Simulation summary

PBEsol predicts that the (11-20) surface plane of RuIrNi2Al4 intermetallic in R-3m (8.3-Å-thick slab) has a calculated E_gap of 0.00 eV. rVV10 gives HfTiSnS6 (hafnium titanium tin sulfide) in R3 a calculated E_gap of 0.25 eV. HSE06 predicts that Pb3Se2Sn2Te3 in C2/m has a calculated E_gap of 0.44 eV. HSE06 gives Al2YBiO6 (aluminum yttrium bismuth oxide) in Cm a calculated E_gap of 3.90 eV. vdW-DF gives ScIn2GaO6 (scandium indium gallium oxide) in R3 a calculated E_gap of 1.93 eV. HSE12s predicts that Cu5Si in P-62m has a calculated E_gap of 0.00 eV. LDA gives the (110) surface of NaCdAs in F-43m (18.4 Å film) a calculated E_gap of 0.00 eV. TPSS gives Mg2ZrTiO6 in R3 a calculated E_gap of 3.60 eV. HSE06 predicts that the AgCuGeSe3(010) surface in Cc (18.1-Å-thick slab) has a calculated E_gap of 0.81 eV. HSE12 predicts that a slab cut parallel to the (11-20) plane of AsI6Li2Tl (~11 Å thick, indexed on the ordered crystal's axes) has a calculated E_gap of 2.55 eV. B3PW91 predicts that Pt2SeS in P42 has a calculated E_gap of 1.35 eV. r²SCAN+SOC predicts that the (110) surface plane of Sc4RhGa3 intermetallic in P4/mmm (11.6-Å-thick slab) has a calculated E_gap of 0.00 eV. HSE03 gives the (100) surface plane of YbFe4Ge2 (ytterbium iron germanide) in P4_2/mnm (10.6-Å-thick slab) a calculated E_gap of 0.00 eV. PBEsol predicts that the (11-20) surface plane of VTa2NbC4 (vanadium tantalum niobium carbide) in R-3m (7.7-Å-thick slab) has a calculated E_gap of 0.00 eV. vdW-DF3-opt2 predicts that gamma''-iron mononitride has a calculated E_gap of 0.00 eV. vdW-DF2 gives PtGeS4 in P2/m a calculated E_gap of 1.21 eV. HISS gives a slab cut parallel to the (001) plane of Sr3AgIn intermetallic (approximately 11 Å in thickness, {110}-oriented in the parent tetragonal frame, tin in place of the outermost indium) a calculated E_gap of 0.00 eV. HSE12s gives S5Sc5Se in P-1 a calculated E_gap of 0.00 eV. HSE06 gives the (10-10) surface plane of CrNi5 intermetallic in P-62m (14.7-Å-thick slab) a calculated E_gap of 0.00 eV. optB86b-vdW predicts that a two-dimensional structure of InAlTe3 (indium aluminum telluride) in R3m (2 ML) has a calculated E_gap of 0.00 eV. HSE06 gives the (11-20) surface of InAl3As4 in P3m1 (10.2 Å film) a calculated E_gap of 2.03 eV. WC predicts that the (100) surface of BaAu2GaAl in I-4m2 (6.7 Å film) has a calculated E_gap of 0.00 eV. HSE03 predicts that a sheet of Ag2CdP2S6 in C2/c (2 layers) has a calculated E_gap of 2.84 eV. In the lab, bulk Ag2CdP2S6 (C2/c) shows a band gap of 2.49 eV (298 K, diffuse reflectance). PBEsol gives the (010) surface of Sc2Ge2Se5 in Cm (8.2 Å film) a calculated E_gap of 1.18 eV. r2SCAN gives the (10-10) surface plane of Ta2Ni3Al intermetallic in P6_3/mmc (4.2-Å-thick slab) a calculated E_gap of 0.00 eV. HISS predicts that Cd2S2Se3Zn3 in Imm2 has a calculated E_gap of 2.40 eV. HSE06 predicts that CaIrP in I41md has a calculated E_gap of 0.00 eV. PBEsol predicts that a slab cut parallel to the (001) plane of Y2PtSi (yttrium platinum silicide) (thickness ≈ 7 Å, indices referred to the ordered cell, Sc substituted for the outermost Y) has a calculated E_gap of 0.00 eV. PBEsol gives MnFe5Al6 intermetallic in Cmmm a calculated E_gap of 0.00 eV. HSE06 predicts that the (10-10) surface plane of Mg2LaAu4Zn intermetallic in R-3m (3.9-Å-thick slab) has a calculated E_gap of 0.00 eV. HSE06@PBE predicts that Na4HgP2 in R-3m has a calculated E_gap of 1.60 eV. GW (G₀W₀@r²SCAN) predicts that As7Ga6In2Sb in Cm has a calculated E_gap of 0.81 eV.